{"compound": "PbCd3Se2Te2", "space_group": "Cm", "method": "GGA-PBEsol", "formation enthalpy [eV/atom]": -0.4}
{"compound": "wurtz-stannite Cu2MgS4Si", "method": "PET-OMat-S (machine-learned potential)", "formation enthalpy [eV/atom]": -0.7}
{"compound": "As2Pt", "space_group": "No. 164", "system": "P31m starting geometry", "method": "PBE+D3(BJ)", "formation enthalpy [eV/atom]": -0.2, "measured": "As2Pt (Pa-3): formation enthalpy = -176 kJ/mol (give or take 0.051, at 298 K, from decomposition pressures by torsion effusion)"}
{"compound": "ordered Hf0.5Ti0.5O2", "space_group": "No. 7", "method": "r²SCAN", "remark": "doubtful: it includes the strain energy of another functional's geometry", "formation enthalpy [eV/atom]": -3.6, "measured": "HfTiO4 (orthorhombic alpha-PbO2 type, disordered, Pbcn): formation enthalpy = -2034 kJ/mol (powder, 298 K, oxide-melt solution calorimetry with tabulated oxide enthalpies)"}
{"compound": "HfN4Ti2Zr", "space_group": "No. 47", "method": "SCAN", "remark": "doubtful: it includes the strain energy of another functional's geometry", "formation enthalpy [eV/atom]": -1.9}
{"compound": "Au3Mg", "space_group": "No. 221", "method": "DFT-LDA", "formation enthalpy [eV/atom]": -0.4}
{"compound": "CoRhRu2", "space_group": "No. 10", "method": "MACE-MPA-0 (machine-learned potential)", "formation enthalpy [eV/atom]": 0.2}
{"compound": "ordered Ge0.875Sn0.125", "space_group": "No. 156", "method": "MS2", "remark": "doubtful: it includes the strain energy of another functional's geometry", "formation enthalpy [eV/atom]": 0.0}
{"compound": "C2GeSi2", "space_group": "No. 160", "method": "rev-vdW-DF2", "formation enthalpy [eV/atom]": 0.3}
{"compound": "CHf3N4Zr2", "space_group": "No. 160", "method": "MACE-MPA-0 (machine-learned potential)", "formation enthalpy [eV/atom]": -1.7}
{"compound": "CHfN2W2", "space_group": "No. 156", "method": "GGA-PBEsol", "formation enthalpy [eV/atom]": -0.5}
{"compound": "HfZrS4", "space_group": "Pmmn", "method": "PW91", "remark": "doubtful: it includes the strain energy of another functional's geometry", "formation enthalpy [eV/atom]": -1.3}
{"compound": "MoNb", "space_group": "No. 221", "method": "r²SCAN", "formation enthalpy [eV/atom]": -0.1}
{"compound": "NbSi4Ti2V", "space_group": "No. 25", "method": "MS2", "remark": "doubtful: it includes the strain energy of another functional's geometry", "formation enthalpy [eV/atom]": -0.3}
{"compound": "hexagonal NTa2", "space_group": "No. 162", "method": "r2SCAN+rVV10", "remark": "doubtful: it includes the strain energy of another functional's geometry", "formation enthalpy [eV/atom]": -1.1, "measured": "formation enthalpy = -0.9352 eV/atom (298.15 K, combustion bomb calorimetry)"}
{"compound": "Co2FeMnNi4", "space_group": "No. 25", "method": "GGA-PBEsol", "remark": "doubtful: it includes the strain energy of another functional's geometry", "formation enthalpy [eV/atom]": 0.0}
{"compound": "CoF8K2V", "space_group": "No. 67", "method": "PBE+U", "formation enthalpy [eV/atom]": -2.9}
{"compound": "Al3AsP2", "space_group": "No. 8", "method": "GGA-PBEsol", "formation enthalpy [eV/atom]": -0.5}
{"compound": "In4NAs3", "space_group": "Amm2", "method": "DFT-LDA", "formation enthalpy [eV/atom]": 0.0}
{"compound": "Co2Rh", "space_group": "No. 164", "method": "MACE-MPA-0 (machine-learned potential)", "formation enthalpy [eV/atom]": 0.1}
{"compound": "C2GePb2Sn", "space_group": "No. 44", "method": "WC", "remark": "doubtful: it includes the strain energy of another functional's geometry", "formation enthalpy [eV/atom]": 1.0}
{"compound": "S3W", "space_group": "No. 127", "method": "PET-OMat-S (machine-learned potential)", "remark": "doubtful: it relaxed to a cell whose proportions differ from the given one's by over 8%", "formation enthalpy [eV/atom]": -0.2}
{"compound": "Hg3Mg2S8Zn3", "space_group": "No. 156", "method": "PET-OMAD-S (machine-learned potential)", "formation enthalpy [eV/atom]": -0.7}
{"compound": "ordered W2Si0.5Ge2.5", "space_group": "No. 44", "method": "DFT-LDA", "remark": "doubtful: it includes the strain energy of another functional's geometry", "formation enthalpy [eV/atom]": 0.9}
{"compound": "PbSe8Sn3", "space_group": "No. 65", "method": "GGA-PBE", "remark": "doubtful: it includes the strain energy of another functional's geometry", "formation enthalpy [eV/atom]": -0.1}
{"compound": "CCo3Sc", "space_group": "No. 221", "method": "PET-OMat-S (machine-learned potential)", "formation enthalpy [eV/atom]": -0.3}
{"compound": "FeSi", "space_group": "No. 194", "system": "starting from the wurtzite structure", "method": "GGA-PBEsol", "formation enthalpy [eV/atom]": 0.2, "measured": "FeSi (P213): formation enthalpy = -18.8 kcal/mol (293 K, aluminium solution calorimetry)"}
{"compound": "C2Co6TiZn", "space_group": "No. 123", "method": "GGA-PBEsol", "formation enthalpy [eV/atom]": -0.2}
{"compound": "ordered CdS0.5Se0.5", "space_group": "No. 129", "method": "GGA-PBEsol", "remark": "doubtful: it includes the strain energy of another functional's geometry", "formation enthalpy [eV/atom]": -0.5}
{"compound": "Hf2N4TiV", "space_group": "No. 65", "method": "GGA-PBEsol", "formation enthalpy [eV/atom]": -1.7}
{"compound": "AlAsIn3P3", "space_group": "No. 160", "method": "PET-MAD-S 1.6 (machine-learned potential)", "formation enthalpy [eV/atom]": -0.4}
{"compound": "AgAl2NiRu", "space_group": "No. 107", "method": "r²SCAN", "remark": "doubtful: it includes the strain energy of another functional's geometry", "formation enthalpy [eV/atom]": -0.2}